First-principles data

Calculations on a (100)-oriented ordered ZnS$_{0.6}$Se$_{0.4}$ surface (C2) (slab thickness = 13.0 Å) with LDA (remark: doubtful: it includes the strain energy of another functional's geometry) yield a surface energy of 1.0 J/m².
With PBEsol, we obtain for a (100)-oriented CaMnBi$_{2}$ surface (P4/nmm) (slab thickness = 9.0 Å) (remark: not the ground state) a work function of 3.6 eV.
Calculations on Ge incorporated on the Ga sublattice (site 2 of 5) in Ga$_{5}$Al$_{2}$As$_{7}$ (Cm) (on 1 of 15 sublattice sites) with PBE+D3(BJ) (remark: doubtful: it includes the strain energy of another functional's geometry) yield a substitution energy of 1.2 eV.
Calculations on B3 aluminum antimonide with PBEsol yield a bulk modulus of 54 GPa. In the lab, it shows a bulk modulus of 58.2 GPa (zincblende).
With vdW-DF-cx, we obtain for the (100) surface of GeO2 (P43212) (5.0 Å film) a surface energy of 0.6 J/m².
With r2SCAN, we obtain for a neutral Ta vacancy in a sheet of TaSe2 (36-atom cell, Se-rich) (remark: doubtful) a formation energy of 0.0 eV.
Calculations on a (001)-oriented Co$_{2}$Cu surface (P2/m) (slab thickness = 12.1 Å) with PBE yield a density of states within about 0.2 eV of the Fermi level of 1.033 states/eV per atom, a spin polarisation near the Fermi level of -68.94 % and a largest spin moment on one atom of 1.739 μB.
Calculations on the (10-10) surface of Zr3CN2 (P-3m1) (8.5 Å film) with PBEsol yield a work function of 3.6 eV.
Calculations on a (11$\bar{2}$0)-oriented ordered InP$_{0.4}$As$_{0.6}$ surface (R3m) (slab thickness = 4.3 Å) with PBE yield a surface energy of 0.4 J/m².
Calculations on a (10$\bar{1}$0)-oriented wurtzite indium(III) nitride surface (slab thickness = 12.3 Å) with HSE06 yield an electron affinity of 4.8 eV. When InN (P63mc) is measured, the electron affinity is 5.8 eV (approximate value).
With HSE06@PBE, we obtain for a neutral O vacancy (site 6 of 6) in Zn$_{3}$AlGaO$_{6}$ (R3m) (33-atom simulation cell) a theoretical widest gap near the Fermi level of 2.502 eV and a theoretical gap between filled and empty levels of 2.502 eV.
Calculations on CrFe4B2Si (I4/mcm) with PET-OMat-S (machine-learned potential) yield an elastic constant C44 of 130.5 GPa, a highest zone-centre vibration of the computed cell of 602.0 cm⁻¹, a Poisson's ratio (Hill average) of 0.255, a longitudinal speed of sound in a polycrystal of 7.165 km/s, a transverse speed of sound in a polycrystal of 4.109 km/s and an elastic Debye temperature of 635.6 K.
With PBE, we obtain for the (110) surface of C49 HfSi2 (Cmcm) (14.3 Å film) a mean distance to the nearest neighbour of 2.538 Å, a distance between the film's outermost nuclei of 13.02 Å and a shortest distance between two atoms of 2.397 Å.
Calculations on a sheet of PbSnS$_{2}$ (Amm2) (1 monolayer) with rVV10 yield a cleavage energy of 0.5 J/m².
Calculations on a (0001)-oriented hcp elemental silver surface (P6$_{3}$/mmc) (slab thickness = 12.0 Å) with EAM (force field) yield a surface energy of 0.6 J/m². Experiment gives Ag (Fm-3m) a mean surface energy of 1.086 J/m².
Calculations on a (110) film of ordered Sc$_{0.5}$Al$_{0.5}$N (approximately 8 Å thick, {100} in cubic notation, with gallium replacing the outermost scandium) with PBE yield an electron affinity of 3.6 eV.
With SevenNet-0 (machine-learned potential), we obtain for LaYGeO$_{5}$ (Pc) a formation energy of -2.9 eV per atom.
Calculations on In4N3Sb (Pmm2) with PBE yield a formation energy of 0.2 eV per atom.
With PBE, we obtain for Br incorporated on the Se sublattice in a sheet of tin(IV) selenide (7.14% Br substitution) (remark: doubtful) a net spin moment of the cell of 0.351 μB and a largest spin moment on one atom of 0.014 μB.
With PBE, we obtain for S incorporated on the O sublattice in silver monoxide (P4$_{2}$/mmc) (on 1 of 16 sublattice sites) a lattice constant a of 3.322 Å, a lattice constant c of 5.610 Å, a mean distance from the doped site to its 4 nearest neighbours of 2.354 Å and a change in volume per atom of 2.690 %.
Calculations on a (10$\bar{1}$0)-oriented Cu$_{5}$Zn surface (P$\bar{3}$m1) (slab thickness = 8.8 Å) with PBE yield a work function of 4.4 eV.
With LDA, we obtain for the (111) surface of Li2O (Fm-3m) (10.6 Å film) a theoretical band gap of 3.4 eV. In the lab, bulk Li2O (Fm-3m) shows a band gap of 8.0 eV (single crystal).
With PET-OMat-S (machine-learned potential), we obtain for CdPb (P$\bar{6}$m2) a volume of 28 Å³ per atom.
Calculations on indium monoselenide (R3m) with GLLB-SC yield a mean electron effective mass of 0.10 electron masses. Measurements on it find an electron mass of 0.081 m_e (layered, along c, cyclotron resonance).